lanthanum iron oxide LaFeO₃ (Imma) by DFT-r2SCAN -> volume 12.2 Å³/atom; vs experiment: LaFeO3 (Pnma): volume 12.10 Å³/atom (50 K, diffraction)
TiCo2Ni (I-4m2) by GAM (remark: doubtful) -> volume 12.0 Å³/atom
Cd-La-Zr compound Cd₃LaZr₂ (P4/mmm) by SevenNet-l3i5 (machine-learned potential) (remark: doubtful: it relaxed to a cell whose proportions differ from the given one's by over 8%; without LO-TO splitting) -> highest zone-center phonon frequency 144 cm-1
Li4MnPd5 (P4/mmm) by DFT-HSE06 (remark: not the ground state) -> calculated band gap 0.00 eV
sodium gadolinium ruthenium hydride NaGdRuH₆ (F-43m) by DFT-r2SCAN -> mean electron effective mass 0.67 m_e
zirconium molybdenum tin sulfide ZrMoSn₂S₈ (C2/m), ε_[100] = -1.2%, uniaxial by DFT-r2SCAN -> density of states within about 0.4 eV of the Fermi level 0.427 states/eV per atom, energy relative to the unstrained cell 0.909 meV/atom, uniaxial stress, positive in tension -0.925 GPa
titanium tin niobium selenide TiSn₂NbSe₈ (P3m1), with the lattice vectors of TiSn₂NbS₈ by rVV10 -> bulk modulus 78 GPa
LaNiAl (P-62m) by vdW-DF2 -> volume 22.0 Å³/atom